Simulation summary

Calculations on Nb2CN in R-3m, no. 166 (+2% (10-10) biaxial strain) with DFT-PBEsol yield a volume of 11.1 Å³/atom.
Calculations on beta-quartz SiO2 with DFT (r2SCAN) yield a volume of 13.7 Å³/atom. Measurements on it find a volume of 13.23 Å³/atom (diffraction).
Calculations on AlHf2NbO8 in I-4, no. 82 with DFT (r2SCAN) yield a volume of 10.5 Å³/atom.
With r²SCAN+D3(BJ), we obtain for NaCl-type InTe a volume of 29.4 Å³/atom. Measurements on it find a volume of 29.22 Å³/atom (diffraction).
With DFT-PBEsol, we obtain for SnSe2O6 in Pa-3, no. 205 (under uniaxial strain of -1.5% in the [001] direction) a volume of 15.5 Å³/atom.
With CHGNet 0.3.0 (machine-learned potential), we obtain for CdZn2O3 in Cm, no. 8 a volume of 13.9 Å³/atom.
With PBE+D3, we obtain for body-centered tetragonal In a volume of 26.7 Å³/atom. In experiments on it, the volume is 26.14 Å³/atom (diffraction).
Calculations on RhCo in Fd-3m with SevenNet-l3i5 (machine-learned potential) yield a volume of 12.6 Å³/atom.